DFT results

Task: estimate the PET-MAD-S 1.6 (machine-learned potential) result for Ge-site Cu (Cu_Ge) in Ru2GeSi in P4/mmm, tetragonal (1/8 substitution).
Answer: substitutional energy 0.02 eV

Q: What does GGA-PBE give for the (0 1 0) face of TaWMo in Fmm2, orthorhombic (film thickness 4.5 Å) (remark: doubtful: it includes the strain energy of another functional's geometry)?
A: The surface energy σ is 2.82 J/m².

Q: What does PET-MAD-S 1.6 (machine-learned potential) give for In3AlGaAsSb4 in Cm, monoclinic?
A: The average volume per atom is 31.0 Å³/atom.

Q: What does GGA-PBE give for the (0 0 1) face of GeSi3 in C2/m, monoclinic (H-terminated 20.0 Å slab)?
A: The calculated bandgap energy is 0.78 eV.

Q: What does GGA-PBE give for the (11-20) face of HfSiC2 in R3m, rhombohedral (film thickness 6.6 Å)?
A: The CBM depth below vacuum is 2.97 eV.

Task: estimate the GGA-PBE result for the (11-20) face of CeAgZnAs2 in P3m1, trigonal (film thickness 6.5 Å).
Answer: net magnetization 0.20 Bohr magnetons per atom

Task: estimate the r²SCAN result for CoNi2Si6 in Immm, orthorhombic.
Answer: electronic DOS in a window of about ±0.2 eV centered on the Fermi energy 0.131 states/eV per atom

Q: What does GGA-PBE give for a neutral missing Ga atom (V_Ga) in AlGaMgO4 in R3m, rhombohedral (calculated in a cell of 28 atoms)?
A: The average outward displacement of the defect's nearest neighbors is 0.089 Å and the largest atomic shift in the host crystal is 0.543 Å.

Q: What does HSE give for the (10-11) face of CaMg2Sb2 in P-3m1, trigonal (film thickness 7.1 Å)?
A: The calculated lowest direct bandgap is 1.746 eV.

Task: estimate the SevenNet-0 (machine-learned potential) result for a neutral missing Si atom (V_Si) (next to 1 Ge and 3 Si) in GeSi2 in P-3m1, trigonal (in the silicon-rich limit, using a cell of 24 atoms).
Answer: defect formation enthalpy ΔHf 1.08 eV

Q: What does vdW-DF2 give for the (10-10) face of wurtzite BN (film thickness 4.4 Å)?
A: The CBM depth below vacuum is 1.24 eV.
In the lab, BN (cubic, F-43m) shows an electron affinity of -0.3 eV.

Task: estimate the LDA result for a sheet of In2SeS in R3m (1 layer) (remark: doubtful: it includes the strain energy of another functional's geometry).
Answer: formation energy per atom -0.51 eV atom⁻¹

Q: What does PBE+D3(BJ) give for a two-dimensional crystal of WS2 in Pmn21, orthorhombic (2L)?
A: The mean nearest-neighbour (NN) spacing is 2.417 Å, the distance between the outermost atomic planes is 9.356 Å and the average interlayer distance d is 5.886 Å.

Task: estimate the GGA-PBEsol result for the (0 1 0) face of Ga2AlAsSb2 in Imm2, orthorhombic (film thickness 8.5 Å).
Answer: CBM depth below vacuum 4.08 eV

Task: estimate the GGA-PBEsol result for Mg-site Ag (Ag_Mg) in MgZn3O4 in P3m1, trigonal (1/4 substitution).
Answer: lattice parameter a 3.251 Å, unit cell dimension c 10.53 Å, average distance from the dopant site to its 4 nearest neighbors 2.182 Å and relative variation of the volume per atom 1.657 %

Task: estimate the PBE0@PBE result for the (110) surface of H4NBr in P-43m (5.6 Å film).
Answer: ionization potential (IP) 6.95 eV

Task: estimate the rev-vdW-DF2 result for Hf2ZrSSe5 in Cm, monoclinic.
Answer: calculated bandgap energy 0.42 eV

Q: What does PBE+D3(BJ) give for a two-dimensional crystal of VS2 in P-3m1, trigonal (2L)?
A: The mean nearest-neighbour (NN) spacing is 2.332 Å, the distance between the outermost atomic planes is 8.604 Å and the average interlayer distance d is 5.644 Å.

Task: estimate the GGA-PBE result for a neutral P vacancy (site 5 of 6) in Ga5AlP6 in P3m1 (48-atom cell).
Answer: average outward displacement of the defect's nearest neighbors -0.113 Å and largest atomic shift in the host crystal 0.273 Å

Task: estimate the LAK result for the (010) surface of SnSiO4 in Pc (10.7 Å film).
Answer: calculated bandgap energy 3.39 eV

Q: What does vdW-DF-C09 give for Fe-site Cu (Cu_Fe) in BaFe2Al9 in P6/mmm, hexagonal (Cu doping level: 16.7%) (remark: doubtful)?
A: The electronic DOS in a window of about ±0.4 eV centered on the Fermi energy is 0.379 states/eV per atom.

Q: What does PBE+D3(BJ) give for a two-dimensional crystal of Mo2SSe2Te in P21/m, monoclinic (1L nanosheet)?
A: The formation energy per atom is -0.55 eV atom⁻¹.

Q: What does r2SCAN+D3(BJ) give for ThTe2I2 in C2/m, monoclinic?
A: The lattice parameter a is 7.686 Å, the lattice parameter b is 14.43 Å, the unit cell dimension c is 7.788 Å, the calculated density is 6.087 g/cm³, the mean nearest-neighbour (NN) spacing is 2.992 Å and the conventional-cell β is 110.6 °.
In experiments on it, a = 7.642, b = 14.336, c = 7.727 Å (diffraction, on the paper's own axes).

Q: What does LDA give for the (1 0 0) face of tetragonal GeO2 (film thickness 6.7 Å)?
A: The surface energy σ is 1.33 J/m².

Task: estimate the PET-OMat-S (machine-learned potential) result for Cs2LiSbI4Br2 in Pm.
Answer: largest normal-mode wavenumber at the simulation cell's Brillouin-zone center 294.4 cm-1

Task: estimate the HSE06@PBE result for the (1 0 0) face of HfZrO4 in Pmmn, orthorhombic (film thickness 7.1 Å).
Answer: calculated bandgap energy 5.42 eV

Task: estimate the GGA-PBEsol result for Al-site Ge (Ge_Al) (site 3 of 5) in GaAl5N6 in P3m1, trigonal (1/20 substitution).
Answer: lattice parameter a 3.135 Å, unit cell dimension c 15.13 Å, average distance from the dopant site to its 4 nearest neighbors 1.967 Å and relative variation of the volume per atom 1.126 %

Q: What does PET-OMat-S (machine-learned potential) give for Ge-site S (S_Ge) in Si2GeSn in P3m1, trigonal (1/9 substitution)?
A: The substitutional energy is 0.12 eV.

Q: What does HSEsol give for ZrTiO4 in I-4m2, tetragonal?
A: The calculated bandgap energy is 3.59 eV.
As measured, ZrTiO4 (alloy, Pbcn) has a band gap of 3.65 eV (diffuse reflectance at room temperature).

Q: What does WC give for a neutral N interstitial in delta′-NbN in P63/mmc (36-atom cell)?
A: The electronic DOS in a window of about ±0.4 eV centered on the Fermi energy is 0.211 states/eV per atom.

Q: What does PET-OMat-S (machine-learned potential) give for neutral Sn on the Co site (Sn_Co) in quaternary Heusler MnCoNiSn (32-site supercell, all Δμ = 0 relative to the elemental phases)?
A: The defect formation enthalpy ΔHf is 2.57 eV.

Q: What does GGA-PBEsol give for the (0 1 0) face of ZrGa2 in Cmmm, orthorhombic (film thickness 19.5 Å) (remark: doubtful: it includes the strain energy of another functional's geometry)?
A: The surface energy σ is 1.40 J/m².